- NbCo2 in P6_3/mmc: DFT-r2SCAN (remark: doubtful) atomic volume 13 A^3/atom [experimental value: NbCo2 (Fd-3m): volume 12.95 Å³/atom (diffraction)]
- Hf2VTiO8 in C222: DFT-PBEsol atomic volume 12 A^3/atom
- CoSnNi6 in P4/mmm: SOGGA magnetization M 0.5 Bohr magnetons per atom
- InSeS in P2_1/c: M06 calculated direct band gap 2.973 eV
- Ta12AlSi5C6 in P-62m: DFT-PBEsol density of states within about 0.4 eV of the Fermi energy 0.358 states/eV per atom
- TaPt6Ni2 in C2/m: DFT-PBEsol atomic volume 14 A^3/atom
- TiVO3 in R3c: DFT-HSE06 (remark: not the ground state) calculated bandgap energy 0.6 eV
- niobium diarsenide (NbAs2) in Pa-3: PET-OMat-S (machine-learned potential) energy relative to the C2/m phase 637.5 meV atom⁻¹
- Pd8Ni3Pt in P1: DFT-HSE06 magnetization M 0.5 Bohr magnetons per atom
- BaSrNiVO6 in F-43m: TM atomic volume 12 A^3/atom
- Al5InP2As4 in P3m1, +2% strain applied along the [1-100] axis: PET-OMAD-S (machine-learned potential) strain energy Es 2.655 meV atom⁻¹, σ_uniaxial (tensile > 0) 1.876 GPa
- Y3NbO7 in Pnma: MACE-MPA-0+D3(BJ) (machine-learned potential) ΔEf -3.5 eV/atom